Computed values

PET-OMAD-S+D3(BJ) (machine-learned potential) run on tetragonal CuInBr4 [I-4, No. 82] finished: shear modulus (Hill average) = 8.75 GPa, Young's modulus (Hill average) = 22.56 GPa, elastic constant C11 = 23.50 GPa, elastic constant C12 = 14.45 GPa, elastic constant C13 = 14.99 GPa, elastic constant C33 = 24.53 GPa
PBEsol+DMFT run on monoclinic W2MoS6 [Cm, No. 8] finished: calculated band gap = 0.98 eV
MACE-MPA-0 (machine-learned potential) run on BaAgGa3 [I4mm], +0.8% biaxial strain in the (001) plane finished: energy relative to the unstrained cell = 0.510 meV/atom, mean in-plane stress, positive in tension = 0.431 GPa
DFT (LDA) run on cubic Na3SeF [Pm-3m, No. 221] finished: energy of formation = -1.78 eV/atom
BLYP run on hexagonal VTaCN [P-6m2, No. 187] finished: energy of formation = -0.80 eV/atom
DFT-PBEsol run on Hf2AlC MAX phase finished: volume = 16.3 Å³/atom
r2SCAN+rVV10 run on monoclinic CdSnO3 [C2/m, No. 12] finished: calculated smallest direct gap = 1.338 eV; vs experimental value: CdSnO3 (Pnma): band gap 3.0 eV (powder)
optPBE-vdW run on hexagonal LaAuGe [P-6m2, No. 187] finished: energy of formation = -0.86 eV/atom
DFT-PBEsol run on trigonal MgCdZnS3 [P3m1, No. 156] finished: bulk modulus = 64 GPa
DFT-PBEsol run on AlAs [P42/mnm] finished: volume = 24.1 Å³/atom; vs experimental value: AlAs (F-43m): volume 22.67 Å³/atom (diffraction)
HISS+SOC run on PtIn6 [P4/mmm] finished: calculated band gap = 0.00 eV
DFT-PBEsol run on hexagonal HfB2 finished: density of states within about 0.4 eV of the Fermi level = 0.095 states/eV per atom, Drude plasma energy (mean over directions) = 4.671 eV, Drude plasma energy (in the basal plane) = 4.752 eV, Drude plasma energy (along c) = 4.504 eV, resistivity times mean free path, ρλ (mean over directions) = 22.10 10⁻¹⁶ Ω m², resistivity times mean free path, ρλ (in the basal plane) = 21.30 10⁻¹⁶ Ω m²
PET-MAD-S 1.6 (machine-learned potential) run on tetragonal HfAuIn [P4/nmm, No. 129] finished: volume = 21.2 Å³/atom
PBEsol+D3 run on cubic CaMgSn [F-43m, No. 216] finished: volume = 28.8 Å³/atom; vs experimental value: CaMgSn (Pnma): volume 26.68 Å³/atom (diffraction)
DFT-HSE06 run on rhombohedral LiRuCl6 [R-3, No. 148] (remark: not the ground state) finished: volume = 23.7 Å³/atom
PBEsol on HSE06 bands+SOC run on AlB2N3 [Imm2], +1% biaxial strain in the (010) plane finished: electron mobility at 300 K (mean over directions) = 686.9 cm²/(V s), electron mobility at 300 K (in the strained plane, on average) = 709.1 cm²/(V s), electron mobility at 300 K (normal to the strained plane) = 642.5 cm²/(V s), hole mobility at 300 K (mean over directions) = 164.1 cm²/(V s), hole mobility at 300 K (in the strained plane, on average) = 234.9 cm²/(V s), hole mobility at 300 K (normal to the strained plane) = 22.64 cm²/(V s)
M06-SX run on Mg2Hg2SeS3 [Pm] finished: calculated band gap = 2.00 eV
DFT-PBEsol run on rhombohedral BaCaPCl [R3m, No. 160] finished: bulk modulus = 34 GPa
DFT-r2SCAN run on paramontroseite VO2 [Pnma], +1% biaxial strain in the (001) plane finished: density of states within about 0.4 eV of the Fermi level = 0.435 states/eV per atom, spin polarisation near the Fermi level = 99.96 %, largest spin moment on one atom = 0.930 μB, energy relative to the unstrained cell = 1.216 meV/atom, mean in-plane stress, positive in tension = 1.923 GPa
DFT-r2SCAN run on orthorhombic ordered Sc0.75In0.25N [Pmmm, No. 47], -2.4% equibiaxial strain in (010) finished: volume = 11.4 Å³/atom
DFT-PBEsol run on trigonal SnGeTiO6 [P312, No. 149], at the lattice parameters of SnGeSiO6 finished: calculated smallest direct gap = 3.075 eV
PET-OMat-S (machine-learned potential) run on orthorhombic MoPt2 [Immm, No. 71], -1.5% [100] uniaxial strain finished: volume = 15.3 Å³/atom; vs experimental value: unstrained MoPt2 (Immm): volume 14.77 Å³/atom (diffraction)
DFT-r2SCAN run on trigonal ordered Zr0.5Ti0.5 [P-3m1, No. 164], superlattice, 2/2 stacking finished: resistivity times mean free path, ρλ (along c) = 24.95 10⁻¹⁶ Ω m²
GAM run on cubic Ta2CrCo [Fm-3m, No. 225] finished: bulk modulus = 212 GPa